HSE06+BSE gives Al2O3 (aluminum oxide) (Cmc21) ((001) plane strained biaxially by +2%) an EB of the lowest-lying direct exciton of 0.934 eV, a lowest dipole-allowed exciton energy of 4.898 eV and a refractive index n at 589 nm with electron-hole interaction of 1.651. In experiments on unstrained Al2O3 (R-3c), the exciton binding is 0.13 eV (from a model of the critical points, by vacuum ultraviolet spectroscopy). In experiments on unstrained Al2O3 (corundum, R-3c), the refractive index is 1.768 (at 589.3 nm, birefringent).
HSE06+BSE predicts that Li3MoO3F3 (R3) has an EB of the lowest-lying direct exciton of 2.973 eV, a lowest dipole-allowed exciton energy of 4.095 eV and a refractive index n at 589 nm with electron-hole interaction of 1.800.